Simulation summary

PBE gives β′-AgZn [Pm-3m] a B0 of 91 GPa.
MACE-MPA-0 (machine-learned potential) predicts that anti-Ruddlesden-Popper Sr4Sb2O [I4/mmm] has a B0 of 41 GPa.
MACE-MPA-0 (machine-learned potential) predicts that Li4H3O3I [P21/m] has a B0 of 19 GPa.
PBEsol+D3(BJ) predicts that In3NPAs [Imm2] has a B0 of 81 GPa.
MACE-MPA-0 (machine-learned potential) gives PdPt3Si4 [I4mm] a B0 of 183 GPa.
PET-OMat-S (machine-learned potential) gives Sn5Ge4Si [Cm] a B0 of 45 GPa.
Experiment gives HfGeO4 (I41/a) a bulk modulus of 242 GPa (high-pressure angle-dispersive powder X-ray diffraction). PBE predicts that HfGeO4 [I41md] has a B0 of 195 GPa.
MACE-MPA-0 (machine-learned potential) predicts that BiRuFe2O6 [R3] has a B0 of 110 GPa.
vdW-DF2 predicts that Mg2PI [R3m] has a B0 of 22 GPa.
PBEsol gives ZnSnSe2 [Pm] a B0 of 35 GPa.
GFN1-xTB (tight binding) predicts that ZrMoS4 [P-6m2] (remark: doubtful: it relaxed to a cell whose proportions differ from the given one's by over 8%) has a B0 of 53 GPa.
PBE predicts that GaAlNSb [Pmm2] has a B0 of 62 GPa.
When Fe (Im-3m) is measured, the bulk modulus is 170 GPa (α). SevenNet-l3i5 (machine-learned potential) gives bcc iron [Im-3m] a B0 of 103 GPa.
PET-MAD-S 1.6 (machine-learned potential) predicts that TaHfW2N4 [Cm] has a B0 of 293 GPa.
MACE-MPA-0 (machine-learned potential) predicts that NbMo2CrN4 [P-6m2] has a B0 of 388 GPa.
SevenNet-l3i5 (machine-learned potential) predicts that NbCo2NiSi2 [Pmn21] has a B0 of 210 GPa.